crystal & space group & system & functional & remark & result & lab value \\
\hline
SrMoF$_{6}$ (strontium molybdenum fluoride) & P312, no. 149 & ε$_{biax}$ = +1.6% in the (11$\bar{2}$0) plane, all other strains zero & BLYP & - & largest single-site spin moment (m$_{max}$) 1.046 μB & - \\
Cs$_{2}$GeP$_{2}$ & Ibam, no. 72 & - & r²SCAN+SOC & - & computed E$_{g}$^dir 1.921 eV & - \\
Lu$_{2}$Sc$_{4}$TaO$_{12}$ (lutetium scandium tantalum oxide) & P1, no. 1 & - & DFT (PBEsol) & - & G$_{VRH}$ 70.40 GPa; VRH-averaged elastic modulus E 185.6 GPa; highest zone-center phonon frequency of the computed cell 774.9 1/cm; formation energy referenced to the R$\bar{3}$ phases of Sc$_{6}$TaO$_{12}$ and Lu$_{6}$TaO$_{12}$ 5.520 meV atom⁻¹; ν$_{H}$ 0.318; longitudinal acoustic velocity (polycrystalline average) 6.252 km/s & - \\
W$_{2}$NiPt intermetallic & Pmmm, no. 47 & keeping the W$_{2}$RuPt lattice & DFT (r2SCAN) & - & total EPC strength λ 0.951; mean free path l$_{e}$ of conduction electrons at room temperature 3.680 nm & - \\
Ce$_{2}$N$_{2}$Te & P$\bar{3}$m1, no. 164 & - & DFT (PBEsol) & - & Debye temperature (elastic) 325.5 K & - \\
Ca$_{2}$RuH$_{6}$ (calcium ruthenium hydride) & Fm$\bar{3}$m, no. 225 & - & DFT (LDA) & - & computed bandgap energy 2.38 eV & - \\
ZrCuPdAl intermetallic & F$\bar{4}$3m, no. 216 & - & DFT (PBEsol) & - & Debye temperature (elastic) 291.8 K & - \\
ZrGeO4 & I41/a & +1.5% biaxial strain in the (001) plane & DFT (r2SCAN) & without LO-TO splitting & highest optical phonon frequency at Γ 771 1/cm & unstrained ZrGeO4 (I41/a): highest zone-centre phonon 802 cm⁻¹ (powder, Raman spectroscopy) \\
CSi$_{3}$ & P$\bar{6}$m2, no. 187 & - & HLE17 & - & DOS within ~0.2 eV of E$_{F}$ 0.090 states/eV per atom & - \\
TaTiN (tantalum titanium nitride) & P4/nmm, no. 129 & - & MACE-MPA-0 (machine-learned potential) & - & average volume per atom 12.7 Å³/atom & - \\
MgZn$_{2}$S$_{3}$ (magnesium zinc sulfide) & P3m1, no. 156 & - & DFT (LDA) & - & hole eff. mass (directional harmonic avg.) 0.426 m_e & - \\
BaAuSn intermetallic & Imm2, no. 44 & - & DFT (PBEsol) & - & room-temperature resistivity 56.7 uOhm cm & - \\